Computed values

| Formula | Space group | System | lab value | Method | Remark | Result |
|---|---|---|---|---|---|---|
| Co2SbAsSe2 | P21, #4 | - | - | PBEsol+U | - | hole conductivity effective mass (directional harmonic mean) 0.315 m₀ |
| Cd3SnSe4 | I-42m, #121 | - | - | DFT (LDA) | - | formation enthalpy -0.4 eV atom⁻¹ |
| CsKTe | R-3m, #166 | - | - | DFT-PBEsol | - | formation enthalpy -1.0 eV atom⁻¹ |
| In2Ga3P2As3 | Imm2 | +1% biaxial strain in the (001) plane | - | DFT-r2SCAN | without LO-TO splitting | highest optical phonon frequency at Γ 343 1/cm |
| sodalite-type Ca4Al6O13 | - | - | - | DFT-r2SCAN | - | lowest optical phonon frequency at Γ (imaginary shown as negative) 67.08 1/cm |
| Cu2HgSnTeSe3 | Cm, #8 | - | - | DFT-HSE06 | doubtful: it includes the strain energy of another functional's geometry | formation enthalpy -0.4 eV atom⁻¹ |
| Mg2SiO4 | P-3m1, #164 | +2.4% uniaxial strain along [1-100], other dimensions held | unstrained Mg2SiO4 (olivine): refractive index = 1.651 (at 589 nm, mean index) | DFT-r2SCAN | - | lowest optical phonon frequency at Γ (imaginary shown as negative) 156.2 1/cm; mean high-frequency relative permittivity 2.703; direction-averaged n(0) 1.644 |
| CuAl | Pm-3m, #221 | +2.4% biaxial strain in the (001) plane | - | DFT-HSE06 | - | mean density of states in a window of roughly ±0.2 eV centred on EF 0.237 states/eV per atom; average Fermi velocity 10.28 10⁵ m/s; mean biaxial stress (tension positive) -0.485 GPa |
| NaAlAsH | P63mc, #186 | -1% uniaxial strain along [11-20] | - | DFT-PBEsol | - | lowest optical phonon frequency at Γ (imaginary shown as negative) 58.09 1/cm; mean high-frequency relative permittivity 6.653; direction-averaged n(0) 2.579 |
| HfGa5 | Cmmm | - | - | DFT-HSE06 | - | computed band gap 0.0 eV |
| PtAgCu2 | P4mm, #99 | on the lattice of NiAgCu2 | - | DFT-HSE06 | - | computed band gap 0.0 eV |
| LiTiCu4 | F-43m | - | - | LAK | - | computed band gap 0.0 eV |
| MgAu2Sn | Fm-3m, #225 | - | - | DFT-PBEsol | without LO-TO splitting | highest optical phonon frequency at Γ 189 1/cm |
| V3W2 | I4/mmm | - | - | RPA@r2SCAN | - | formation enthalpy 0.0 eV atom⁻¹ |
| Ba2V3O9 | P21 | +2.25% uniaxial strain along [001], other dimensions held | - | DFT-PBEsol | - | maximum local spin moment 0.716 μB; energy difference ΔE with respect to the unstrained lattice 2.745 meV per atom; applied uniaxial stress (σ > 0 for tension) 2.676 GPa |
| Bi2Pd | Fm-3m | - | Bi2Pd (I4/mmm): volume = 24.46 Å³/atom (diffraction) | OFR2 | - | volume 26 Å³/atom |
| Pt7In | Fm-3m | - | - | HSEsol+SOC | - | computed band gap 0.0 eV |
| FrCs4HBr4 | I4/m | +3% uniaxial strain along [100], other dimensions held | - | DFT-PBEsol | without LO-TO splitting | highest optical phonon frequency at Γ 384 1/cm |
| PtPd3 | P-6m2, #187 | - | - | DFT-r2SCAN | - | formation enthalpy 0.0 eV atom⁻¹ |
| Zr5Al | Cmmm, #65 | - | - | DFT-r2SCAN | - | formation enthalpy -0.2 eV atom⁻¹ |
| ordered MgSe0.125S0.125Te0.75 | Pm, #6 | -2% uniaxial strain along [010] | - | DFT-PBEsol | - | volume 31 Å³/atom |
| ScPt2Ag | I4/mmm, #139 | - | - | vdW-DF-cx | - | mean density of states in a window of roughly ±0.2 eV centred on EF 0.347 states/eV per atom; average Fermi velocity 6.230 10⁵ m/s |
| NbAl | P4/nmm, #129 | - | - | DFT-r2SCAN | - | mean density of states in a window of roughly ±0.2 eV centred on EF 0.712 states/eV per atom; average Fermi velocity 4.074 10⁵ m/s; direction-averaged Drude plasma frequency 4.698 eV; bare in-plane plasma frequency ωp,ab 4.941 eV; Drude ħω_p (c-axis component) 4.171 eV; direction-averaged ρλ 10.25 10⁻¹⁶ Ω m² |
| gamma-InSe | - | -3% uniaxial strain along [1-100], other dimensions held | unstrained InSe (gamma (layered), R3m): highest zone-centre phonon = 227 cm⁻¹ (Raman) | rVV10 | without LO-TO splitting | highest optical phonon frequency at Γ 218 1/cm |